First-principles data

compound	space group	case	functional	remark	result	experiment
InAl$_{3}$Te$_{4}$	P6$_{3}$mc, hexagonal	tellurium-site bismuth (site 1 of 4), 1 out of 24	HSE06+D3(BJ)	doubtful	calculated largest eigenvalue gap in the neighborhood of the Fermi level 0.678 eV; M$_{tot}$ per cell 0.500 μ_B; highest spin moment of any atom 0.132 μ_B	-
ThZn$_{4}$	I4/mmm, tetragonal	zinc-site aluminum (4-fold site), 1 out of 20	PBEsol	-	energy of substitution -0.39 eV	-
YSc$_{3}$In$_{2}$N$_{6}$	P2/m, monoclinic	nitrogen-site arsenic (next to 4 In and 2 Sc), 1 out of 12	AM05	-	calculated largest eigenvalue gap in the neighborhood of the Fermi level 0.390 eV; calculated E$_{gap}$ (HOMO-LUMO) 0.390 eV	-
CuAuBi$_{2}$Te$_{6}$	Cm, monoclinic	-	PET-OMAD-S+D3(BJ) (machine-learned potential)	-	atomic volume 31.1 Å3/atom	-
VCdI$_{4}$	C2/m, monoclinic	free-standing 2D crystal, layer count 1	LDA	-	net magnetic moment μ 0.50 μ_B/atom	-
Ga6Al2NP7	Pm	neutral H interstitial, 32-atom cell	r2SCAN	-	calculated largest eigenvalue gap in the neighborhood of the Fermi level 0.574 eV; calculated E$_{gap}$ (HOMO-LUMO) 0.244 eV	-
HgGeF6	R-3	In substituting for Hg, 1 in 4	HSE06	doubtful: it includes the strain energy of another functional's geometry	energy of substitution -1.96 eV	-
TaPt$_{2}$Ni	Pmmn, orthorhombic	-	optB86b-vdW	-	DOS near E$_{F}$ (about ±0.2 eV) 0.503 states/eV per atom	-
TiRu$_{2}$Al(110) slab	P4/mmm, tetragonal	slab thickness = 4.3 Å	r2SCAN	-	DOS near E$_{F}$ (about ±0.2 eV) 1.097 states/eV per atom	-
HfSn$_{3}$O$_{8}$	Cm, monoclinic	tin-site indium (site 1 of 3), 1 out of 9	HSE06	-	calculated largest eigenvalue gap in the neighborhood of the Fermi level 2.192 eV; calculated E$_{gap}$ (HOMO-LUMO) 1.792 eV; M$_{tot}$ per cell 1 μ_B; highest spin moment of any atom 0.760 μ_B	-
Sc$_{2}$GaSn$_{3}$	-	(001)-oriented slab, approximately 8 Å thick, indexed in the ordered unit cell, with Zn on the outermost Sn sites	MVS	-	work function 3.28 eV	-
KYGeS4	P2_1	neutral missing sulfur atom (site 1 of 4), 28-atom cell	TPSSh	-	calculated largest eigenvalue gap in the neighborhood of the Fermi level 2.836 eV; calculated E$_{gap}$ (HOMO-LUMO) 2.836 eV	undoped KYGeS4 (P21): band gap 3.15 eV
TiW$_{6}$	R$\bar{3}$m, rhombohedral	-	r2SCAN	-	a-axis length 4.468 Å; c 19.23 Å	-
Cs$_{2}$ClF	P4/mmm, tetragonal	-	SevenNet-l3i5+D3(BJ) (machine-learned potential)	doubtful: the cell and its end members may not have kept one structure	energy relative to the composition-weighted average of CsF and CsCl in their Fm$\bar{3}$m forms 75.98 meV/atom	-
AuSnBi(11$\bar{2}$0) slab	P3m1, trigonal	slab thickness = 8.4 Å	HSE06	-	work function 4.27 eV	-
Pb$_{3}$SnO$_{6}$	R$\bar{3}$, rhombohedral	tin-site bismuth, 1 out of 4	AM05	doubtful: it includes the strain energy of another functional's geometry	energy of substitution 2.12 eV	-
Zr$_{2}$TaSe$_{5}$Te	Cm, monoclinic	free-standing 2D crystal, layer count 1	HSE06+D3(BJ)	-	DOS near E$_{F}$ (about ±0.2 eV) 0.275 states/eV per atom	-
InGe$_{6}$Te$_{8}$	R$\bar{3}$, rhombohedral	free-standing 2D crystal, layer count 1	HSE06	-	work function 5.20 eV	-
TaPd$_{3}$(001) slab	Pmmn, orthorhombic	slab thickness = 9.7 Å	r²SCAN+SOC	-	DOS near E$_{F}$ (about ±0.2 eV) 0.557 states/eV per atom	-
CrGa$_{2}$S$_{4}$	P$\bar{3}$m1, trigonal	free-standing 2D crystal, layer count 1	r²SCAN+rVV10	-	net magnetic moment μ 0.55 μ_B/atom	-
Sc$_{2}$In$_{2}$GaN$_{5}$	Immm, orthorhombic	scandium-site titanium, 1 out of 6	PBEsol	doubtful: the moment doesn't fit the electron count, so bands are partly filled on this k-mesh	M$_{tot}$ per cell 0.500 μ_B; highest spin moment of any atom 0.180 μ_B	-
CaMg$_{2}$Rh	Pnma, orthorhombic	neutral vacant calcium site, 32-atom supercell	HSE06	-	DOS near E$_{F}$ (about ±0.4 eV) 0.384 states/eV per atom	-
Cd$_{2}$OTe	I$\bar{4}$2d, tetragonal	neutral vacant cadmium site, 32-atom supercell	r²SCAN-L	-	DOS near E$_{F}$ (about ±0.4 eV) 0.154 states/eV per atom	-
LuScS$_{2}$Br$_{2}$	-	free-standing 2D crystal	r2SCAN	-	a-axis length 3.852 Å; b 5.182 Å; out-of-plane distance between the outermost atoms 5.961 Å	-